Task: estimate the r2SCAN+rVV10 result for monoclinic ordered SiTe0.5S0.5 [P2_1].
Answer: ΔH_f -0.2 eV per atom

Task: estimate the r2SCAN+U result for triclinic Au3Cr11O18 [P-1].
Answer: ΔH_f -2.0 eV per atom

Task: estimate the r2SCAN+U result for orthorhombic La2NpO4S [Amm2].
Answer: ΔH_f -3.5 eV per atom

Q: What does r2SCAN+rVV10 give for cubic Sr2AuSb [Fm-3m]?
A: The ΔH_f is -1.1 eV per atom.

Q: What does DFT (r2SCAN) give for ScMgRuSb [F-43m]?
A: The ΔH_f is -0.4 eV per atom.

Task: estimate the DFT (r2SCAN) result for rhombohedral Pb4GeTe5 [R3m].
Answer: ΔH_f -0.4 eV per atom

Task: estimate the r2SCAN+U result for monoclinic VWO4 [P2_1/c].
Answer: ΔH_f -2.3 eV per atom

Q: What does DFT (r2SCAN) give for CaAl2Si2-type BaMg2As2?
A: The ΔH_f is -1.2 eV per atom.

Task: estimate the r2SCAN+rVV10 result for zinc-blende InSb.
Answer: ΔH_f -0.2 eV per atom
Experimentally, InSb (F-43m) has a formation enthalpy of -30.5 kJ/mol.

Task: estimate the DFT (r2SCAN) result for tetragonal Ti8NbGa2SbH3 [P4/mmm].
Answer: ΔH_f -0.4 eV per atom

Task: estimate the r2SCAN+rVV10 result for tetragonal HfTi2O6 [I4_1/amd].
Answer: ΔH_f -3.5 eV per atom

Q: What does DFT (PBEsol) give for orthorhombic ScNb2GeC [Cmcm]?
A: The ΔH_f is -0.7 eV per atom.

Q: What does r2SCAN+U give for FeGeO3(OH) [Pm]?
A: The ΔH_f is -1.6 eV per atom.

Q: What does DFT (r2SCAN) give for orthorhombic Mn5FeAs4 [I222]?
A: The ΔH_f is -0.3 eV per atom.

Task: estimate the DFT (r2SCAN) result for orthorhombic Pd2Ga [Pnma].
Answer: ΔH_f -0.6 eV per atom
When it is measured, the formation enthalpy is -193 kJ/mol, or -0.667 eV per atom (give or take 0.021, by high-temperature direct synthesis calorimetry).

Q: What does DFT (r2SCAN) give for tetragonal Fe2Ga3N5 [I-4m2]?
A: The ΔH_f is -0.4 eV per atom.

Q: What does DFT (r2SCAN) give for rhombohedral AlB [R-3m]?
A: The ΔH_f is 0.0 eV per atom.

Q: What does DFT (r2SCAN) give for rhombohedral Cu15O8 [R-3m]?
A: The ΔH_f is -0.5 eV per atom.

Task: estimate the r2SCAN+U result for rhombohedral Lu4Pt3GeO14 [R-3m] (without spin polarization).
Answer: ΔH_f -2.5 eV per atom

Task: estimate the DFT (r2SCAN) result for PoO2 [Fm-3m].
Answer: ΔH_f -1.0 eV per atom
Experimentally, it has a formation enthalpy of -60 kcal/mol (298 K).

Task: estimate the DFT (r2SCAN) result for tetragonal YRhPdSb [P4/nmm].
Answer: ΔH_f -0.8 eV per atom

Q: What does DFT (PBEsol) give for tetragonal TlCd4O5 [I4/m]?
A: The ΔH_f is -1.0 eV per atom.

Task: estimate the r2SCAN+U result for tetragonal LiCuO [I4/mmm].
Answer: ΔH_f -1.4 eV per atom
In experiments on it, the formation enthalpy is -391.1 kJ/mol (powder, 298 K, HCl solution calorimetry at room temperature).

Task: estimate the DFT (r2SCAN) result for tetragonal Ba3PtS2 [I4/mmm].
Answer: ΔH_f -1.9 eV per atom

Task: estimate the DFT (r2SCAN) result for orthorhombic ordered MgSe0.5S0.5 [Pna2_1].
Answer: ΔH_f -1.6 eV per atom

Q: What does HSE06+D3 give for orthorhombic BiSbS3 [Pnma]?
A: The ΔH_f is -0.4 eV per atom.

Q: What does r2SCAN+rVV10 give for CaAu2Si2 [I4/mmm]?
A: The ΔH_f is -0.5 eV per atom.

Task: estimate the r2SCANh result for Sr3WO6 [P21/c].
Answer: ΔH_f -3.0 eV per atom

Task: estimate the DFT (r2SCAN) result for LiSrAlF6 (LiSAF).
Answer: ΔH_f -3.9 eV per atom

Q: What does r2SCAN+rVV10 give for rhombohedral La3Ac4Po8 [R-3m]?
A: The ΔH_f is -1.5 eV per atom.

Q: What does DFT (r2SCAN) give for tetragonal Ru3Pt3Ga10 [P-4n2]?
A: The ΔH_f is -0.5 eV per atom.

Task: estimate the DFT (r2SCAN) result for trigonal MgBe2Ti4N6 [P3m1].
Answer: ΔH_f -1.6 eV per atom